tetragonal Mo2RhCo intermetallic in P4/mmm; r2SCAN; density: 10.80 g cm⁻³; mean nearest-neighbour distance: 2.630 angstrom; lattice parameter along the a axis: 2.682 angstrom; cell length c: 7.558 angstrom; average distance from Mo to its 12 nearest neighbors: 2.679 angstrom
cubic Ni3Si (trinickel silicide) in Pm-3m; r2SCAN; formation enthalpy: -0.4 eV atom⁻¹; vs observed: formation enthalpy -149 kJ/mol (298 K)
quaternary Heusler GaCoFeMn, 1 + 1 superlattice; PBEsol; net spin moment: 0.8 μB/atom; vs observed: GaCoFeMn (F-43m): saturation moment per atom 0.8 μB (5 K, SQUID magnetometry)
tetragonal rubidium copper carbide RbCuC2 in P42/mmc; HSE06 (remark: doubtful); directionally averaged hole effective mass (harmonic mean): 1.224 m0
ZnSnAsP in I212121, 1 + 1 superlattice; mBEEF; directionally averaged hole effective mass (harmonic mean): 0.147 m0
CoSe (cobalt(II) selenide), nanosheet, two layers, parallel, Se over Se; LDA; N(E) within ~0.2 eV of EF: 0.979 states/eV per atom; interlayer binding energy Eb of the two sheets: 0.236 J/m²
trigonal Cu4YLaLi2P4 in P-3m1, 2 + 2 superlattice; HSE06; calculated band-gap energy: 0.0 eV
tetragonal ordered ZnS0.5Te0.5 in I-42d; HSE06; calculated band-gap energy: 2.4 eV; vs observed: ZnS0.5Te0.5 (alloy): band gap 2.36 eV
ZnGeP2 in R3m; LDA; N(E) within ~0.4 eV of EF: 0.152 states/eV per atom
tetragonal V2FeRu intermetallic in P4/mmm, 1 + 1 superlattice; LDA; average volume per atom: 12 Å³/atom
Zn4S2SeTe in P-4m2; r2SCAN; average volume per atom: 22 Å³/atom
Hf2Ta2WRu in P4/mmm, 1 + 1 superlattice; MACE-MPA-0 (machine-learned potential); elastic stiffness c44: 45.29 GPa; maximum zone-centre phonon frequency ω_max of the modelled cell: 178.7 cm-1; Poisson's ratio (Hill): 0.360; isotropic aggregate VP: 4.280 km/s; transverse wave speed cT in a polycrystalline solid: 2.004 km/s; Debye characteristic temperature from elastic data: 255.4 K